* B2 GaRu [Pm-3m]: r2SCAN meta-GGA E$_{form}$ -0.33 eV atom⁻¹ [experiment: formation enthalpy = -70.8 kJ/mol (powder, high-temperature direct synthesis calorimetry)]
* GaY$_3$S$_6$ [Cmc2$_1$]: strained cells' stresses (r²SCAN) longitudinal elastic modulus (AMSET input) 113 GPa
* BeHg$_3$Te$_4$ [I-42m]: r2SCAN meta-GGA crystal density 7.35 g/cm^3, E$_{hull}$ (compound itself excluded from the hull) 18 meV atom⁻¹, E$_{coh}$ 2.03 eV atom⁻¹
* Sc$_2$OI$_3$ [C2/m], gap: own, wavelength: 193, period: 100, width: 30, height: 150: Meep, on r²SCAN+rVV10 extinction ratio of the wire-grid polariser at a wavelength of 193 nm 25.7 dB, WGP transmittance at 193 nm 29 %
* Cd$_5$OS$_4$(118) surface [I-4m2]: r2SCAN meta-GGA surface energy γ 0.60 J m-2
* Mg2ZnS3 [Cmc21]: r²SCAN+rVV10 V/N 21.4 Å3/atom
* AlGaO$_3$ [R-3]: r2SCAN meta-GGA optical dielectric constant calculated with r2SCAN 3.50
* Al$_4$V$_2$Zr [I4/mmm]: r2SCAN meta-GGA E$_{form}$ -0.48 eV atom⁻¹
* SnZnAg$_2$S$_4$ [I-42m]: r²SCAN+rVV10 ε$_s$ 9.6
* GaZnSr$_3$ [Cmcm]: r²SCAN+rVV10 crystal density 3.95 g/cm^3, E$_{hull}$ (compound itself excluded from the hull) 23 meV atom⁻¹, E$_{coh}$ 2.37 eV atom⁻¹, D(E$_F$) 0.63 per eV per atom
* Ti$_2$Zr$_2$C$_3$ [C2/m]: r2SCAN meta-GGA V/N 13.4 Å3/atom
* HgMg$_3$Li [Cmcm]: the Boltzmann equation for a metal (on r²SCAN's electron-phonon coupling, with PBEsol's spin-orbit correction) electron mean free path λ at 300 K (r2SCAN, with any SOC correction) 21.9 nm, phonon contribution to the electrical resistivity at 300 K at the r2SCAN level, with any spin-orbit coupling (SOC) correction included 8.37 μΩ·cm, r2SCAN resistivity of a square wire of width 8 nm at 300 K, including any spin-orbit correction 24.8 μΩ·cm, electron transport relaxation time τ$_{tr}$ at 300 K (Drude model, r2SCAN, incl. any SOC correction) 20.6 fs, ρ$_{max}$/ρ$_{min}$ over crystal directions 1.35, ρ$_{el}$-ph (T = 300 K, lowest-resistivity direction) 7.43 μΩ·cm
* SnIn$_4$Se$_8$ [R3m]: HSE06 hybrid DFT calculated band gap 0.46 eV
* NaKGeO$_3$ [Pna2$_1$]: Boltzmann equation in r²SCAN proportion of κ$_L$ due to wave-like phonon tunnelling at 300 K (Boltzmann equation, r2SCAN) 27.00 %, r2SCAN Boltzmann-transport lattice thermal conductivity anisotropy (highest/lowest direction) at 300 K 1.20, lowest principal lattice thermal conductivity at 300 K from the phonon Boltzmann equation with r2SCAN force constants 1.38 W/mK, mean ratio of phonon line width to phonon frequency at 300 K (DFT-BTE, r2SCAN) 4.20 %, orientationally averaged κ$_{lat}$ at 300 K from r2SCAN 1.5 W/mK
* MnMg$_2$F$_6$ [P-31m]: r²SCAN+U+rVV10 V/N 11.4 Å3/atom
* CdI2-type SiS$_2$: a learned potential, harmonic, on a structure that the potential relaxed and DFT didn't lowest zone-center optical phonon frequency (MLIP, imaginary shown as negative) 245 1/cm, highest Γ-point phonon frequency without LO-TO splitting (machine-learning potential) 592 1/cm, MLIP-predicted frequency of the softest cell-doubling mode (negative for an unstable mode) 33 1/cm, largest imaginary phonon frequency from a machine-learning potential (given as negative, 0 if none) 0 1/cm, phonon ω$_{max}$ (MLIP) 609 1/cm, average phonon frequency from a machine-learning interatomic potential 313 1/cm [experiment: SiS2 (bulk chain structure of edge-sharing tetrahedra, Ibam): highest zone-centre phonon = 630 cm⁻¹ (Raman)]